CrW₂Mo₂O₁₅ (space group P1̄) by hybrid DFT (HSE06) → calculated band gap 3.18 eV
KMgBi (space group P4/nmm) by hybrid DFT (HSE06) → calculated band gap 1.05 eV; vs experimental value: band gap 0.02 eV (single crystal, 5.2 K, scanning tunnelling spectroscopy)